Calculated properties

As measured, unstrained Lu2O3 (I213) has a volume of 13.94 Å³/atom (diffraction). Calculations on A-type Lu2O3 in P-3m1 (+0.8% uniaxial strain along [0001]) with PBE yield a cell volume per atom of 12.7 A^3/atom. With PET-OMAD-S (machine-learned potential), we obtain for chalcopyrite ZnGeSb₂ a cell volume per atom of 28.1 A^3/atom. With r²SCAN, we obtain for defect chalcopyrite mercury gallium selenide (biaxially strained by -3% in the (110) plane) a cell volume per atom of 25.2 A^3/atom. Experiment gives ZnTa2O6 (Pbcn) a volume of 11.32 Å³/atom (diffraction). With PBE, we obtain for trirutile zinc tantalate a cell volume per atom of 11.9 A^3/atom. Calculations on Cs₂LiSbI₆ in Fm3̄m with PET-OMAD-S (machine-learned potential) yield a cell volume per atom of 40.9 A^3/atom. Calculations on SiGe in P3m1 (under an applied pressure of 4 GPa) with rev-vdW-DF2 yield a cell volume per atom of 21.0 A^3/atom. Calculations on PZT 50/50 in P4/mmm with MACE-MPA-0 (machine-learned potential) yield a cell volume per atom of 13.8 A^3/atom. With rev-vdW-DF2, we obtain for GaGe2InTe5 in P3m1 a cell volume per atom of 28.2 A^3/atom. With PBEsol, we obtain for Cd₅S₃Se₂ in R3m (biaxially strained by +2% in the (0001) plane) a cell volume per atom of 26.7 A^3/atom. With PBEsol, we obtain for BaSrZr₂O₆ in P4/mmm a cell volume per atom of 14.4 A^3/atom. With LDA, we obtain for GaAlP2 in P3m1 (+1.5% uniaxial strain along [0001]) a cell volume per atom of 20.1 A^3/atom. Calculations on TaSbO₅ in P2/m (biaxially strained by +0.8% in the (001) plane) with PBE yield a cell volume per atom of 14.2 A^3/atom. Calculations on K₂LiSbCl₆ in Fm3̄m with PET-OMat-S (machine-learned potential) yield a cell volume per atom of 28.4 A^3/atom. Calculations on In2PAs in P213 with PBE yield a cell volume per atom of 25.6 A^3/atom. In the lab, GaP (F-43m) shows a volume of 20.24 Å³/atom (diffraction). With LDA, we obtain for gallium(III) phosphide in R3̄m a cell volume per atom of 19.6 A^3/atom. With PBEsol, we obtain for Pb2Zr2N3F3 in Pmmm (at 5 GPa) a cell volume per atom of 14.4 A^3/atom.